Ba2ZrTaO6 (Fm-3m, No. 225); DFT (LDA); DOS within ~0.4 eV of EF: 0.180 states/eV per atom; GH: 103.0 GPa; isotropic Young's modulus in the Voigt–Reuss–Hill (VRH) scheme: 262.0 GPa; maximum phonon frequency at Γ (simulation cell): 793.0 cm-1; mixing energy relative to BaZrO3 and BaTaO3 in the Pm-3m structure: -10.59 meV per atom; VRH Poisson's ratio: 0.272
CdZnSe2 (P3m1), P substituting for Se (next to 3 Cd and 1 Zn), 1 in 18; hybrid DFT (HSE06); net μ_spin per cell: 1 μB; largest on-site spin moment: 0.202 μB
Ga2AlSb3(1 0 0) (I-4m2, No. 119), 6.6 Å film; DFT (r2SCAN); E_vac − E_CBM: 4.7 eV
zircon-type ZrSiO4(1 1 0), 9.4 Å film; HSE06@PBE; ionization potential (IP): 9.1 eV
Ti2GaSi(0 1 0) (Pmc21, No. 26), 5.1 Å film; DFT-PBE; mean distance to the closest neighbouring atom: 2.599 Å; film thickness measured between the outermost atomic centers: 5.075 Å; shortest interatomic contact: 2.553 Å
hexagonal CdTe(10-10), 12.1 Å film; PBE0@PBE; calculated energy band gap: 2.5 eV [measured: CdTe (P63mc): band gap 1.47 eV (film, UV-Vis absorption)]
FeSb2, (010) slab, about 13 Å thick, with P for the outermost Sb; DFT-PBEsol; magnetic moment: 0.2 Bohr magnetons per atom
PbRuO4(1 0 0) (P-421m, No. 113), 7.1 Å film; DFT-PBE; E_surf: 0.2 J m-2
α-Ta2C(10-10) (P-3m1, No. 164), 5.4 Å film; DFT-PBEsol; DOS within ~0.2 eV of EF: 0.928 states/eV per atom
BCT-ZnO(1 1 0), 9.8 Å film; DFT (r2SCAN); ionization potential (IP): 6.0 eV [measured: ZnO (P63mc): ionisation energy 7.92 eV]
Hg2STe (R3m); PBE+D3; calculated energy band gap: 0.0 eV
RuRh3 (Imm2, No. 44); DFT-PBE; cell volume per atom: 14 A^3/atom
Ga3Se2S, 2D sheet; DFT-PBEsol; calculated energy band gap: 1.9 eV
MgSi2 (R-3m, No. 166), neutral Mg self-interstitial (Mg_i), 48-atom cell; DFT-PBEsol (remark: doubtful); DOS within ~0.4 eV of EF: 0.241 states/eV per atom
H3OCl, sheet; PW91; E_vac − E_CBM: 2.1 eV
ThAg2 (P6/mmm, No. 191); r²SCAN+SOC (remark: doubtful); DOS within ~0.2 eV of EF: 0.491 states/eV per atom